PW91 predicts that a sheet of VSnSe4 has a N(E) within ~0.2 eV of EF of 0.370 states/eV per atom.

EAM (force field) predicts that CoAlCu2 (P4mm) (remark: doubtful: it relaxed to a cell whose proportions differ from the given one's by over 8%) has an incompressibility of 106 GPa.

r2SCAN+D4 predicts that cadmium(II) telluride (CdTe) (P6_3/mmc) (remark: doubtful: it includes the strain energy of another functional's geometry) has a formation enthalpy of -0.39 eV atom⁻¹. Measurements on CdTe (F-43m) find a formation enthalpy of -24 kcal/mol, or -0.52 eV/atom (300 K).

optB88-vdW gives ordered CuIn0.5Al0.5Te2 (I-4) a volume per atom of 29.6 Å3/atom.

r2SCAN+rVV10 gives Bi2InSbTe6 (R3m) (remark: doubtful) a N(E) within ~0.2 eV of EF of 0.037 states/eV per atom.

MACE-MPA-0 (machine-learned potential) gives PtPdGeSi (P21/m) (remark: without LO-TO splitting) an ω_max(Γ) of 314 cm-1.

revTPSS gives Cd2AsI (P-6m2) (remark: doubtful: it includes the strain energy of another functional's geometry) a formation enthalpy of -0.13 eV atom⁻¹.

RPBE+D3 gives InB3As4 (P-43m) an incompressibility of 92 GPa.

AM05 gives ordered W0.5Mo0.5Se3 (Cmmm) a N(E) within ~0.4 eV of EF of 0.788 states/eV per atom.

PET-OMat-S (machine-learned potential) predicts that CoNiCu2 (P3m1) (-0.8% biaxial strain in the (0001) plane) has a volume per atom of 11.1 Å3/atom.

PBE predicts that CsPbFBr2 (P4/mmm) (-1.5% uniaxial strain along [110]) has a reciprocal of the direction-averaged inverse hole effective mass of 0.230 m_0, a strain energy per atom of 0.492 meV atom⁻¹ and a σ (uniaxial, tension positive) of -0.263 GPa.

r2SCAN predicts that Ge2SbBiS5 (P3m1) (remark: doubtful: it includes the strain energy of another functional's geometry) has a formation enthalpy of -0.25 eV atom⁻¹.

rev-vdW-DF2 predicts that Ag (R-3m) has a volume per atom of 17.5 Å3/atom. Measurements on Ag (Fm-3m) find a volume of 17.06 Å³/atom (diffraction).

r2SCAN+rVV10 predicts that Sn2Ge2SSe3 (Pm) has a lattice parameter a of 9.070 Å, a b lattice parameter of 3.916 Å, a lattice parameter c of 11.17 Å, a mass density of 5.454 g/cm^3, a mean nearest-neighbour distance of 2.581 Å and an angle β between the conventional lattice vectors a and c of 90.07 degrees.

r2SCAN predicts that ordered In0.75Ga0.25N (Pm) has a theoretical Eg^dir of 0.250 eV.

MACE-MPA-0 (machine-learned potential) predicts that zincblende gallium monoarsenide (+3% uniaxial strain along [110]) (remark: without LO-TO splitting) has an ω_max(Γ) of 245 cm-1. When unstrained GaAs (F-43m) is measured, the highest zone-centre phonon is 269 cm⁻¹ (far-infrared ellipsometry).